First-principles data

* rhombohedral ZnHfN₂ [R3̄m]: r2SCAN gap slope with pressure -11.4 meV/GPa, theoretical gap slope with log volume 1.93 eV, theoretical least direct gap slope with log volume 2.47 eV, hydrostatic bulk modulus 170 GPa
* tetragonal YbClF [P4/nmm]: r2SCAN gap slope with pressure -50.6 meV/GPa, theoretical gap slope with log volume 3.16 eV, theoretical least direct gap slope with log volume 3.18 eV, hydrostatic bulk modulus 62.5 GPa
* triclinic SbCl₂F₅ [P1̄]: r2SCAN+rVV10 gap slope with pressure 58.4 meV/GPa, theoretical gap slope with log volume -0.64 eV, theoretical least direct gap slope with log volume -1.12 eV, hydrostatic bulk modulus 10.9 GPa
* β-CaCr₂O₄: r2SCAN+U gap slope with pressure 8.8 meV/GPa, theoretical gap slope with log volume -1.70 eV, theoretical least direct gap slope with log volume -1.59 eV, log moment slope with log volume 0.22, hydrostatic bulk modulus 194 GPa [observed: bulk modulus = 183 GPa (295 K, synchrotron X-ray diffraction to 16.2 GPa)]